First-principles data

At the r2SCAN level, MoWNb2 (space group #123) shows a second-order elastic constant C13 of 154.7 GPa, a second-order elastic constant C33 of 390.1 GPa, a second-order elastic constant C44 of 54.33 GPa, a ν_H of 0.352, a v_L (polycrystal) of 5.415 km s⁻¹ and a polycrystalline transverse sound velocity of 2.587 km s⁻¹.
At the HSE06 level, Sn2GeSe6 (space group P-3m1) shows a calculated band gap of 0.73 eV.
Measurements on CO2 (Pa-3) at ambient pressure find a volume of 14.82 Å³/atom (150 K, diffraction). According to r2SCAN+rVV10, CO2 (space group #64) (at 1 gigapascals) has a cell volume per atom of 12.6 Å³ per atom.
At the HSE06 level, a 2D form of Sc2Sb2STe5 (remark: doubtful) shows an ionization potential (IP) of 5.29 eV.
At the HSE06 level, VHf3O8 (space group #115) shows a highest spin magnetic moment among all atomic sites of 1.037 μB.
According to r2SCAN, Mg4Cd4S7Se (space group P3m1) (on the lattice of Mg4Zn4S7Se) has an orientationally averaged effective hole mass (harmonic average) of 0.633 m_0.
At the HSE12s level, C3H7NO2S (space group #19) shows a m_e* of 2.41 m_0.
At the r2SCAN level, CrPt2In (space group P4/mmm) (-2.4% biaxial strain in the (001) plane) shows a unit-cell edge length a of 4.025 Å, a c-axis length of 3.929 Å, a crystal density of 14.53 g cm⁻³, a mean NN distance of 2.812 Å, a shortest Cr nearest-neighbour distance of 2.812 Å and a distance from Cr to its farthest first-shell neighbor of 2.846 Å.
According to r2SCAN, Mo4VNb (space group #11) ((001) biaxial strain, ε = -1.2%) has a unit-cell edge length a of 2.700 Å, a lattice constant b of 4.384 Å, a c-axis length of 15.60 Å, a crystal density of 9.491 g cm⁻³, a mean NN distance of 2.676 Å and a shortest Nb nearest-neighbour distance of 2.700 Å.
At the HSE06 level, Hg2CdMgSe4 (space group #42) shows a unit-cell edge length a of 8.664 Å, a lattice constant b of 8.668 Å, a c-axis length of 12.17 Å, a crystal density of 6.205 g cm⁻³ and a mean NN distance of 2.614 Å.
According to r2SCAN, B20 CoSi (space group #198) (+1% [111] uniaxial strain) has a strain energy per atom of 1.067 meV/atom and a uniaxial stress (+ tensile, − compressive) of 3.314 GPa.
According to PBEsol, InGe2Te3 (space group #71) ((001) biaxial strain, ε = +3%) has a D(E) averaged from about 0.2 eV below to about 0.2 eV above E_F of 0.417 states/eV per atom and a mean in-plane stress (negative in compression) of 2.491 GPa.
At the r2SCAN+rVV10 level, Zr2VS3Se3 (space group #146) shows a D(E) averaged from about 0.2 eV below to about 0.2 eV above E_F of 0.514 states/eV per atom, a spin polarization near E_F of 87.59 % and a highest spin magnetic moment among all atomic sites of 1.371 μB.
At the HSE06 level, Re2V2S3Te5 (space group #156) shows a calculated band gap of 0.00 eV.
In the lab, CoPb2TeO6 (Fm-3m) shows a volume of 12.82 Å³/atom (diffraction). At the r2SCAN level, CoPb2TeO6 (space group #148) shows a cell volume per atom of 12.9 Å³ per atom.
According to SevenNet-l3i5 (machine-learned potential), ZnRhSr2 (space group #11) has a Voigt–Reuss–Hill shear modulus of 12.94 GPa, an aggregate Young's modulus Y (VRH) of 33.47 GPa, a structural energy difference relative to the R3m form of 128.3 meV/atom, a ν_H of 0.293, a v_L (polycrystal) of 2.997 km s⁻¹ and a polycrystalline transverse sound velocity of 1.621 km s⁻¹.
At the HSE06 level, GaCoSc2Ge (space group #12) (using the Sc2CoSiGe cell parameters) shows a calculated band gap of 0.00 eV.
At the optPBE-vdW level, Na2Mn3Cl8 (space group R-3m) (spins up-up-down) shows a net spin moment of 0.38 μB/atom.
According to PBEsol, AlCuMgTe3 (space group #8) has a calculated band gap of 0.90 eV.
According to r2SCAN+SOC, In7AsSb6 (space group #119) (remark: doubtful: it includes the strain energy of another functional's geometry) has a heat of formation of -0.26 eV atom⁻¹.
At the r2SCAN level, Ni2KSb2P2 (space group #71) ([010]–[001] shear strain: +3%) shows a D(E) averaged from about 0.2 eV below to about 0.2 eV above E_F of 0.404 states/eV per atom, a strain energy per atom of 1.330 meV/atom and a τ of 0.583 GPa.
At the PBEsol level, Mn4Si7 (space group P-4c2) (-1.6% uniaxial strain along [001]) (remark: without LO-TO splitting) shows a highest-frequency Γ mode without LO–TO splitting of 546 cm-1.
According to DD-r2SCANH, CdSiN2 (space group #122) ((001) biaxial strain, ε = +2.4%) has a calculated band gap of 3.32 eV.
At the HSE06 level, BiScSrBaO6 (space group #146) shows a calculated direct gap E_g,dir of 3.759 eV.
At the PBEsol level, ScNbZr6 (space group P-6m2) shows a heat of formation of 0.06 eV atom⁻¹.
According to SevenNet-l3i5 (machine-learned potential), Sn4AgAu (space group #119) has a cell volume per atom of 25.3 Å³ per atom.
At the r2SCAN level, TiHgCdSe4 (space group #82) shows a strong-absorption edge at α = 10 × 10⁴ cm⁻¹ of 1.896 eV, a spectral reflectance at 589 nm of 36.17 %, a n at 589 nm of 3.783, a k at 589 nm of 0.910, a n at 193 nm of 1.860 and a k at 193 nm of 1.321.
According to HSE06, Sn2CuBa (space group #63) has a D(E) averaged from about 0.2 eV below to about 0.2 eV above E_F of 0.373 states/eV per atom.
At the PBEsol level, BaCaMn4As4 (space group Pm) (+2% biaxial strain in the (001) plane) shows a cell volume per atom of 19.4 Å³ per atom.
According to PBEsol, Zr2BAs (space group #63) has a Debye temperature from elastic constants of 487.1 K.
At the RPA@r2SCAN level, NbInO4 (space group #18) shows a ΔE vs. P2/c order of 93.25 meV/atom.
According to PBEsol, Ti2Bi3ScO9 (space group #12) has a crystal density of 7.908 g cm⁻³, a mean NN distance of 2.017 Å, a unit-cell edge length a of 16.74 Å, a lattice constant b of 5.491 Å, a c-axis length of 4.166 Å and an interaxial angle β in the conventional cell of 91.51 °.